Simulation summary

When the orthorhombic Al3PSb2 (100) surface in Imm2, orthorhombic (6.3 Å film) is calculated with PBEsol (remark: doubtful: the gap is so narrow that the bands may be crossed or inverted), the calculated band gap is 0.06 eV.

When a free-standing 2D crystal of hexagonal WSTe in P6_3mc, hexagonal (2 layers) is calculated with vdW-DF-cx, the calculated band gap is 0.16 eV.

When PtNiGeSi in P21 is calculated with AM05, the calculated band gap is 0.00 eV.

When rhombohedral Cd2Ti3O8 in R-3m, rhombohedral is calculated with r2SCAN, the calculated band gap is 2.24 eV.

When the rhombohedral PbSn (11-20) surface in R-3m, rhombohedral (8.5 Å film) is calculated with PBE, the calculated band gap is 0.00 eV.

We ran PBE on monoclinic Mg3AsBi in Pm, monoclinic and found that its calculated band gap is 0.00 eV.

We ran LDA on a free-standing 2D crystal of 2H-WS2 in P6_3/mmc, hexagonal (2 layers) and found that its calculated band gap is 1.39 eV. In the lab, WS2 (P63/mmc) shows a band gap of 2.43 eV (film, 1 layer, UPS and inverse photoemission).

We ran HSE06+D3(BJ) on delafossite CuInO2 in R-3m, rhombohedral and found that its calculated band gap is 1.49 eV.

We ran PBE on the orthorhombic Pb3HgSeTe3 (010) surface in Amm2, orthorhombic (18.2 Å film) and found that its calculated band gap is 0.66 eV.

When monoclinic AlCl3 in C2/m, monoclinic is calculated with GW (G0W0@PBE), the calculated band gap is 7.88 eV.

When the zinc-blende GaP (110) surface (3.9 Å film) is calculated with PBEsol+SOC, the calculated band gap is 1.88 eV. In the lab, bulk GaP (F-43m) shows a band gap of 2.26 eV (approximate).

When cubic MgCr2Se4 in Fd-3m, cubic is calculated with PBE, the calculated band gap is 0.87 eV.

We ran PBEsol on a free-standing 2D crystal of Sn3Te4Se2 (remark: doubtful: the gap is so narrow that the bands may be crossed or inverted) and found that its calculated band gap is 0.11 eV.

We ran HSE06 on the (110) surface of PbTe in Fm-3m (4.5 Å film) and found that its calculated band gap is 1.54 eV. In the lab, bulk PbTe (cubic, Fm-3m) shows a band gap of 0.31 eV (298 K).

When a (110) film of CeTe (about 8 Å thick, with Bi for the outermost Ce) is calculated with LDA, the calculated band gap is 0.00 eV.

We ran LDA on the (001) surface of HfSnSe4 in I41/a (13.7 Å film) and found that its calculated band gap is 0.00 eV.

We ran HSE06 on a sheet of NbS2 and found that its calculated band gap is 0.00 eV.

When the tetragonal ordered Ga0.5Al0.5N (110) surface in P4/mmm, tetragonal (4.1 Å film) is calculated with HSE06@PBE, the calculated band gap is 2.13 eV.

When the orthorhombic HfVSi4 (010) surface in Amm2, orthorhombic (3.6 Å film) is calculated with vdW-DF-C09, the calculated band gap is 0.00 eV.

When monoclinic In3GaTe2Se2 in C2, monoclinic is calculated with r2SCAN, the calculated band gap is 0.00 eV.

We ran PW91 on the hexagonal Y2In (11-20) surface in P6_3/mmc, hexagonal (10.6 Å film) and found that its calculated band gap is 0.00 eV.

When the cubic TaC (001) surface (6.7 Å film) is calculated with MS2, the calculated band gap is 0.00 eV.

We ran rSCAN on a free-standing 2D crystal of TiPt2TeSSe4 and found that its calculated band gap is 0.20 eV.

We ran r2SCAN on the wurtzite GaN (10-10) surface (5.5 Å film) and found that its calculated band gap is 2.30 eV. When bulk GaN (hexagonal, P63mc) is measured, the band gap is 3.5 eV (0 K).